Simulation summary

According to ωB97X, a cadmium dopant on a lithium site (6-fold site) in CrLi2Cl4 (C2/c) (1 out of 8) (remark: not the ground state) has a calculated largest eigenvalue gap in the neighborhood of the Fermi level of 4.726 eV, a calculated energy of the lowest unoccupied state relative to the highest occupied state of 0.000 eV, a net μ_spin per cell of 17 Bohr magnetons and a maximum local spin moment of 3.944 Bohr magnetons.
At the RS-DDH level, a sulfur dopant on an oxygen site in barium molybdate (I4_1/amd) (1 out of 32) shows a calculated largest eigenvalue gap in the neighborhood of the Fermi level of 5.678 eV and a calculated energy of the lowest unoccupied state relative to the highest occupied state of 5.678 eV. Experiment gives BaMoO4 (I41/a) an optical gap of 4.43 eV (at an unstated temperature, by optical absorption, on a single crystal).
At the DFT-PBEsol level, a scandium dopant on a calcium site in rocksalt calcium oxide (1 out of 16) (remark: doubtful: the moment doesn't fit the electron count, so bands are partly filled on this k-mesh) shows a calculated largest eigenvalue gap in the neighborhood of the Fermi level of 3.393 eV and a calculated energy of the lowest unoccupied state relative to the highest occupied state of 0.000 eV. As measured, undoped CaO (Fm-3m) has a band gap of 7.03 eV.
At the WC level, CaF2 (Fm-3m) shows a calculated largest eigenvalue gap in the neighborhood of the Fermi level of 7.224 eV and a calculated energy of the lowest unoccupied state relative to the highest occupied state of 7.224 eV. Experimentally, it has a band gap of 12.6 eV.
According to DFT-r2SCAN, Cd substituting for Ag in KNa2Ag3P2 (R-3m) (1 in 12) has a calculated largest eigenvalue gap in the neighborhood of the Fermi level of 0.720 eV and a calculated energy of the lowest unoccupied state relative to the highest occupied state of 0.000 eV.
According to DFT-HSE06, a neutral Sb-on-Sc antisite in Sc2CrSbO8 (Cmmm) (24-atom cell) (remark: doubtful) has a calculated largest eigenvalue gap in the neighborhood of the Fermi level of 2.110 eV.
At the HSE06+D3(BJ) level, Ag substituting for As in β-As2Te3 (R-3m) (1 in 14) shows a calculated largest eigenvalue gap in the neighborhood of the Fermi level of 0.643 eV and a calculated energy of the lowest unoccupied state relative to the highest occupied state of 0.000 eV. Measurements on undoped As2Te3 (monoclinic, C2/m) find a band gap of 1.0 eV (0 K).
According to r2SCAN+rVV10, a neutral bromine vacancy defect in NiFrBr3 (P6_3/mmc) (supercell size: 30 atoms) has a calculated largest eigenvalue gap in the neighborhood of the Fermi level of 1.351 eV and a calculated energy of the lowest unoccupied state relative to the highest occupied state of 0.198 eV.